Computed values

According to AM05, rhombohedral Fe3C (#167) (120° magnetically ordered state) has a calculated bandgap energy of 0.0 eV. When Fe3C (Pnma) is measured, the band gap is 0 eV (a metal, no gap).

According to DFT-r2SCAN, monoclinic C16H6Cl2N4 (#14) (pressurized to 4 GPa) has a calculated bandgap energy of 1.3 eV.

At the sX-LDA level, monoclinic Li3VO4 (#13) (uniaxially strained by -2% along [010]) shows a calculated bandgap energy of 3.7 eV. Experimentally, unstrained Li3VO4 (Pmn21) has an optical gap of 3.87 eV (single crystal, UV-visible transmission edge).

At the PBEsol+DMFT level, V2TeSe6 (P-31m) shows a calculated bandgap energy of 0.0 eV.

At the evGW@r2SCAN level, Zr3TiO8 (P-43m) (at 7.5 GPa) shows a calculated bandgap energy of 6.3 eV.

According to DFT-HSE06, 6H-ZnS (uniaxially strained by -3% along [11-20]) (remark: doubtful: the cell may not be fully relaxed) has a calculated bandgap energy of 3.2 eV. Experimentally, unstrained ZnS (6H, P63mc) has a band gap of 3.84 eV.

According to DFT-HSE06, monoclinic Cs4InCuAs2 (#12) has a calculated bandgap energy of 0.0 eV.

According to DFT-PBEsol, rhombohedral La4Sn3 (#148) has a calculated bandgap energy of 0.0 eV.